First-principles data

| Crystal | Space group | System | Theory | Result | measured |
|---|---|---|---|---|---|
| Sc2ZrTiO | P4/mmm, no. 123 | - | r²SCAN | reflectance (450 nm) 49 %; reflectance (550 nm) 52 %; reflectance (633 nm) 54 %; reflectance (650 nm) 54 % | - |
| Hf4MoIr3 | I4/mmm, no. 139 | - | r²SCAN | mean Bader charge (Hf) 1.64 e; mean Bader charge (Mo) -0.77 e; mean Bader charge (Ir) -1.92 e | - |
| La4Sn | Imma | - | r²SCAN | resistivity times mean free path along worst axis 28.6 ×10⁻¹⁶ Ω m² | - |
| Ba9SrCa2 | P4/mmm, no. 123 | - | r²SCAN | volume 62.2 Å³ per atom | - |
| CaYbZn4 | Imm2, no. 44 | - | r²SCAN | interband ε2 (0.5 eV) 100; interband ε2 (0.75 eV) 70; interband ε2 (1 eV) 39; interband ε2 (1.25 eV) 26; interband ε2 (1.5 eV) 23; interband ε2 (2 eV) 19 | - |
| ScRh2Ge2 | I4/mmm, no. 139 | - | r²SCAN | nearest neighbours (Rh–Ge) 2.42 Å; nearest neighbours (Sc–Ge) 3.10 Å | - |
| Ba3BAsS7 | Pnma | - | HSE06 | computed band gap 2.52 eV | - |
| NH4Cl | P6_3mc, no. 186 | - | r²SCAN+rVV10 | formation energy -0.67 eV per atom | NH4Cl (cubic, Pm-3m): formation enthalpy -315.4 kJ/mol (293 K) |
| Nb2FeRuSb2 | Pm, no. 6 | Mössbauer signal from 99Ru nuclei | r²SCAN | mean isomer shift against Ru metal -0.19 mm/s | - |
| La3Ir2Cu4 | C2/m, no. 12 | - | r²SCAN | bulk modulus 89 GPa | - |
| BaSrZnF6 | P-31c, no. 163 | - | r²SCAN | field gradient Vzz (F) 4.85 ×10²¹ V/m²; field gradient's asymmetry (F) 0.26 | - |
| MoPt2 | Cmcm | - | r²SCAN | volume 15.2 Å³ per atom | MoPt2 (Immm): volume 14.77 Å³/atom (diffraction) |
| Ba2MnPt4Sb3 | P-4m2, no. 115 | - | r²SCAN | volume 23.6 Å³ per atom | - |
| BiVSe2 | C2, no. 5 | - | r²SCAN | elastic constant (C44) 29.9 GPa; elastic constant (C55) 10.0 GPa; elastic constant (C66) 6.6 GPa; elastic constant (C15) 17.5 GPa; elastic constant (C25) -0.1 GPa; elastic constant (C35) -1.0 GPa | - |
| Ir2CuSn4 | R-3m, no. 166 | - | r²SCAN | volume 20.3 Å³ per atom | - |
| RbPaVO4 | Imma, no. 74 | - | r²SCAN+U shifted to the HSE06 gap | computed onset above band gap 0.10 eV; onset of direct absorption at 10 per μm 4.87 eV; direct absorption at 589 nm 0.00 per μm; efficiency of an ideal solar cell 0.5 μm thick by direct absorption 7.9 % | - |
| PaNiBN | P4/nmm, no. 129 | - | r²SCAN | mean Bader charge (Pa) 2.02 e; mean Bader charge (Ni) -0.21 e; mean Bader charge (B) 0.20 e; mean Bader charge (N) -2.00 e | - |
| Cs3Ag2PuCl8 | C2/m, no. 12 | - | r²SCAN+U | magnetic moment 0.36 μB per atom | - |
| RbCuMgF6 | Imma, no. 74 | - | r²SCAN | field gradient Vzz (Rb) 0.164 ×10²¹ V/m²; field gradient's asymmetry (Rb) 0.54; quadrupole coupling size (Rb) 0.531 MHz; highest NQR line (Rb) 0.278 MHz; field gradient Vzz (Cu) 4.43 ×10²¹ V/m²; field gradient's asymmetry (Cu) 0.12 | - |
| Ba6Sn2N | P2_1/c, no. 14 | - | r²SCAN shifted to the HSE06 gap | computed onset above band gap 0.09 eV; onset of direct absorption at 10 per μm 1.07 eV; direct absorption at 589 nm 48 per μm; efficiency of an ideal solar cell 0.5 μm thick by direct absorption 10.6 % | - |
| Ca3LaRh | C2/m, no. 12 | - | r²SCAN | unscreened plasma energy of free electrons 2.08 eV; least unscreened plasma energy over polarisations 1.68 eV; lowest plasmon 9.90 eV; plasmonic quality −ε1/ε2 at 633 nm 0.58; sunlight absorbed by an opaque piece 42 %; daylight through a 10 nm film 49 % | - |
| InBr | I4_1/amd, no. 141 | - | r²SCAN+rVV10 | electron effective mass 0.28 electron masses | - |
| TaNbVW | F-43m, no. 216 | - | r²SCAN | interband ε2 (0.5 eV) 77; interband ε2 (0.75 eV) 50; interband ε2 (1 eV) 64; interband ε2 (1.25 eV) 37; interband ε2 (1.5 eV) 23; interband ε2 (2 eV) 21 | - |
| Zr4IrPd3 | Pm | - | r²SCAN | permittivity at 633 nm (ε1) 1.5; permittivity at 633 nm (ε2) 20 | - |
| C3H10CdCl3N | Pnma, no. 62 | - | r²SCAN+rVV10 shifted to the HSE06 gap | onset of direct absorption at 1 per μm 6.04 eV; computed onset above band gap 0.27 eV; onset of direct absorption at 10 per μm 6.37 eV; direct absorption at 589 nm 0.00 per μm; efficiency of an ideal solar cell 0.5 μm thick by direct absorption 0.0 % | - |
| Na3AcNp2Te6 | C2/m, no. 12 | - | r²SCAN+rVV10 | computed least direct gap 1.18 eV; computed band gap with spin-orbit coupling 0.55 eV | - |
| PbTiO3 | P2_1/m, no. 11 | - | r²SCAN | elastic constant (C46) -4.9 GPa | - |
| ZrNb3(PO4)6 | R3, no. 146 | - | r²SCAN | formation energy -2.70 eV per atom | - |
| Yb2HgO4 | C2/m, no. 12 | - | r²SCAN | mean Bader charge (Yb) 2.15 e; mean Bader charge (Hg) 0.86 e; mean Bader charge (O) -1.29 e | - |
| Y4Se3S2 | C2/m, no. 12 | - | r²SCAN+rVV10 | interband ε2 (0.5 eV) 15; interband ε2 (0.75 eV) 9.1; interband ε2 (1 eV) 8.8; interband ε2 (1.25 eV) 4.5; interband ε2 (1.5 eV) 2.3; interband ε2 (2 eV) 0.83 | - |
| PHF4 | P2_1/c, no. 14 | - | r²SCAN with spin–orbit coupling | valence spin splitting 0.00 meV; valence spin splitting coefficient α 0.00 eV Å; conduction spin splitting 0.00 meV; conduction spin splitting coefficient α 0.00 eV Å | - |
| C24H42Br2N2S2Si2 | P-1, no. 2 | - | r²SCAN+rVV10 | formation energy -0.11 eV per atom | - |